Simulation summary

- Sr2AuP (space group Fm-3m): SOGGA11 (remark: without LO-TO splitting) highest-frequency Γ mode without LO–TO splitting 128 cm^-1
- In3GaP3As (space group R3m): SevenNet-0 (machine-learned potential) (remark: without LO-TO splitting) highest-frequency Γ mode without LO–TO splitting 333 cm^-1
- famatinite Cu3SbS4 (space group I-42m), +1.6% isotropic strain within the (100) plane: PET-MAD-S 1.6 (machine-learned potential) (remark: without LO-TO splitting) highest-frequency Γ mode without LO–TO splitting 311 cm^-1 [measured: Cu3SbS4 (I-42m): highest zone-centre phonon = 344 cm⁻¹ (film, Raman)]
- TiClI3 (space group P63mc), at 3 GPa: HSE06+D3 (remark: without LO-TO splitting) highest-frequency Γ mode without LO–TO splitting 475 cm^-1
- LaYCN2O2 (space group P3m1), at 20 GPa: DFT-HSE06 (remark: without LO-TO splitting) highest-frequency Γ mode without LO–TO splitting 2268 cm^-1
- CsRbAu2Te2Se4 (space group C2), +1% uniaxial strain along [100]: DFT-PBEsol (remark: without LO-TO splitting) highest-frequency Γ mode without LO–TO splitting 229 cm^-1
- La6MoO12 (space group R-3), at 8 GPa: DFT-PBEsol (remark: without LO-TO splitting) highest-frequency Γ mode without LO–TO splitting 747 cm^-1
- HgCd3STe3 (space group Amm2): MACE-MPA-0 (machine-learned potential) (remark: without LO-TO splitting) highest-frequency Γ mode without LO–TO splitting 225 cm^-1
- LiCu3TiTe4 (space group P-43m), +3% isotropic strain within the (111) plane: PET-MAD-S 1.6 (machine-learned potential) (remark: without LO-TO splitting) highest-frequency Γ mode without LO–TO splitting 292 cm^-1
- Zn6S3Se2Te (space group P3m1), -0.75% isotropic strain within the (0001) plane: Stillinger-Weber (force field) (remark: without LO-TO splitting) highest-frequency Γ mode without LO–TO splitting 452 cm^-1
- MgCdSSe (space group R3m): DFT-PBEsol (remark: without LO-TO splitting) highest-frequency Γ mode without LO–TO splitting 310 cm^-1
- ScZrV2P2 (space group I4mm): DFT-HSE06 (remark: without LO-TO splitting) highest-frequency Γ mode without LO–TO splitting 385 cm^-1
- barium hexafluoronickelate(IV) (space group R-3m), uniaxial [1-100] strain of +2%, laterally clamped: DFT-PBEsol (remark: without LO-TO splitting) highest-frequency Γ mode without LO–TO splitting 613 cm^-1
- lanthanum sulfofluoride (space group P-6m2): DFT-PBEsol (remark: without LO-TO splitting) highest-frequency Γ mode without LO–TO splitting 345 cm^-1
- Mg4IrCuSn2 (space group P-6m2): PET-OMAD-S (machine-learned potential) (remark: without LO-TO splitting) highest-frequency Γ mode without LO–TO splitting 290 cm^-1
- La3ZnIn2 (space group P4/mmm), +1.5% biaxial strain in the (001) plane: PET-MAD-S 1.6 (machine-learned potential) (remark: without LO-TO splitting) highest-frequency Γ mode without LO–TO splitting 113 cm^-1
- FeCo2Pt (space group P4/mmm): DFT-HSE06 (remark: without LO-TO splitting) highest-frequency Γ mode without LO–TO splitting 244 cm^-1
- In5As2Sb3 (space group R3m): DFT-PBEsol (remark: without LO-TO splitting) highest-frequency Γ mode without LO–TO splitting 207 cm^-1
- zinc indium selenide (space group P-42m), +2% isotropic strain within the (001) plane: DFT-PBEsol (remark: without LO-TO splitting) highest-frequency Γ mode without LO–TO splitting 206 cm^-1
- Rh5Sn3 (space group Cmmm): DFT-HSE06 (remark: without LO-TO splitting) highest-frequency Γ mode without LO–TO splitting 258 cm^-1
- Mg2CdHgZn2Te6 (space group P2): DFT-HSE06 (remark: without LO-TO splitting) highest-frequency Γ mode without LO–TO splitting 266 cm^-1
- InAlZn2 (space group P4/mmm): PET-OMAD-S (machine-learned potential) (remark: without LO-TO splitting) highest-frequency Γ mode without LO–TO splitting 229 cm^-1
- LiZn2GaO4 (space group I-42m): MACE-MPA-0 (machine-learned potential) (remark: without LO-TO splitting) highest-frequency Γ mode without LO–TO splitting 598 cm^-1
- Cd2InBiO6 (space group R3): DFT-PBEsol (remark: without LO-TO splitting) highest-frequency Γ mode without LO–TO splitting 593 cm^-1
- CaAl2GaSi (space group I4mm): DFT-HSE06 (remark: without LO-TO splitting) highest-frequency Γ mode without LO–TO splitting 346 cm^-1
- Pd2PtAl (space group P4/mmm): DFT-PBEsol (remark: without LO-TO splitting) highest-frequency Γ mode without LO–TO splitting 337 cm^-1
- magnesium titanium trioxide (space group C2/m): PET-MAD-S 1.6 (machine-learned potential) (remark: without LO-TO splitting) highest-frequency Γ mode without LO–TO splitting 834 cm^-1 [measured: MgTiO3 (R-3): highest zone-centre phonon = 714 cm⁻¹ (powder, 293 K, Raman spectroscopy)]
- VCr3B2 (space group Fmm2): DFT-HSE06 (remark: without LO-TO splitting) highest-frequency Γ mode without LO–TO splitting 710 cm^-1
- NiAg4Sn (space group C2/m): MACE-MPA-0 (machine-learned potential) (remark: doubtful: it relaxed to a cell whose proportions differ from the given one's by over 8%; without LO-TO splitting) highest-frequency Γ mode without LO–TO splitting 160 cm^-1
- Ba2Cu3S5 (space group Cmmm): DFT-r2SCAN (remark: without LO-TO splitting) highest-frequency Γ mode without LO–TO splitting 350 cm^-1
- TiRu3C (space group Pm-3m): DFT-r2SCAN (remark: without LO-TO splitting) highest-frequency Γ mode without LO–TO splitting 563 cm^-1
- Sc3Ag2Al (space group P-3m1): DFT-PBEsol (remark: without LO-TO splitting) highest-frequency Γ mode without LO–TO splitting 293 cm^-1